First-principles data

* Ge₃Se₄Sn (Pmmm, orthorhombic): DFT-r2SCAN atomic volume 23.5 Å3/atom
* AlCo₂Cu₄ (C2/m, monoclinic), (001) biaxial strain, ε = -3%: DFT-PBEsol atomic volume 11.0 Å3/atom
* AlB₄NP₄ (R3m, rhombohedral): PET-OMat-S (machine-learned potential) atomic volume 11.9 Å3/atom
* cubic GaSb: DFT-PBEsol atomic volume 28.5 Å3/atom
* CuNiP₂Sr₂ (P6̄m2, hexagonal): DFT-PBEsol atomic volume 19.7 Å3/atom
* C₂N₄Ti₃Zr₃ (Pmm2, orthorhombic), [010] axis strained uniaxially by +2.4%: DFT-r2SCAN atomic volume 11.3 Å3/atom
* Ga6AlInAs7Sb (Cm), -1.5% uniaxial strain along [001]: PET-OMat-S (machine-learned potential) atomic volume 25.0 Å3/atom
* Ge₃IrSr (I4mm, tetragonal), [110] axis strained uniaxially by -0.75%: MACE-MPA-0 (machine-learned potential) atomic volume 20.7 Å3/atom
* Ir₂PdPt (P4/mmm, tetragonal): r2SCAN+rVV10 atomic volume 14.5 Å3/atom
* wurtzite-derived N₃PZn₂, (001) biaxial strain, ε = +1%: DFT-r2SCAN atomic volume 10.6 Å3/atom
* CdGeNa₂S₄ (Pmn2₁, orthorhombic): DFT-PBEsol atomic volume 25.0 Å3/atom
* FeGeMn₂ (P4/mmm, tetragonal): MACE-MPA-0 (machine-learned potential) atomic volume 12.2 Å3/atom
* BGeLiS₄ (I4̄, tetragonal): DFT-HSE06 atomic volume 19.0 Å3/atom
* Cu₄PdSr (P6̄m2, hexagonal), (0001) biaxial strain, ε = +0.75%: DFT-r2SCAN atomic volume 16.4 Å3/atom
* AuInNi₂ (P4₂/mmc, tetragonal): DFT-PBEsol atomic volume 14.2 Å3/atom
* N₄Sc₂Ti₃ (P3̄m1, trigonal), (0001) biaxial strain, ε = -1%: optPBE-vdW atomic volume 11.2 Å3/atom
* LaYIn2O6 (P4/mmm): DFT-r2SCAN atomic volume 13.9 Å3/atom
* Au₇Ge (Fm3̄m, cubic): r2SCAN+rVV10 atomic volume 17.5 Å3/atom
* C₄Cr₂MoTa (Cm, monoclinic): DFT-PBEsol atomic volume 9.5 Å3/atom
* Hg₅SSeTe₃ (R3m, rhombohedral): DFT-PBEsol atomic volume 31.6 Å3/atom
* Hf2SSe3 (P3m1): PET-OMat-S+D3(BJ) (machine-learned potential) atomic volume 23.6 Å3/atom
* MnSi (Pm3̄m, cubic): DFT-PBEsol atomic volume 10.6 Å3/atom [measured: MnSi (P213): volume = 11.82 Å³/atom (diffraction)]
* S₂Ta (R3̄m, rhombohedral), [0001] axis strained uniaxially by -1%: r2SCAN+D3(BJ) atomic volume 19.3 Å3/atom [measured: unstrained S2Ta (Fmm2): volume = 35.06 Å³/atom (diffraction)]
* akimotoite (MgO₃Si) (R3̄, rhombohedral), [11̄00] axis strained uniaxially by -3%: PET-OMAD-S (machine-learned potential) atomic volume 8.7 Å3/atom [measured: unstrained MgO3Si (R-3): volume = 8.75 Å³/atom (diffraction)]
* CoIr₂Y₂ (Immm, orthorhombic), at p = 15 GPa: DFT-PBEsol atomic volume 17.2 Å3/atom
* V5Ru2Fe (I4/mmm), +2% uniaxial strain along [001]: DFT-r2SCAN atomic volume 12.9 Å3/atom
* AlBiS (Cmc2₁, orthorhombic), (001) biaxial strain, ε = -3%: SCAN atomic volume 26.2 Å3/atom
* CaFeNiSi₂ (I4̄m2, tetragonal), (001) biaxial strain, ε = -2%: DFT-r2SCAN atomic volume 14.6 Å3/atom
* AgS₃SnTl (Cmcm, orthorhombic), (001) biaxial strain, ε = +0.8%: DFT-r2SCAN atomic volume 24.3 Å3/atom
* Ti2Co3NiSiGe3 (P1): DFT-HSE06 atomic volume 13.3 Å3/atom
* MgPb₄S₄Se (R3m, rhombohedral): DFT-PBEsol atomic volume 24.6 Å3/atom
* GeLaNi₂ (Cmcm, orthorhombic), (001) biaxial strain, ε = +1.6%: CHGNet 0.3.0 (machine-learned potential) atomic volume 18.1 Å3/atom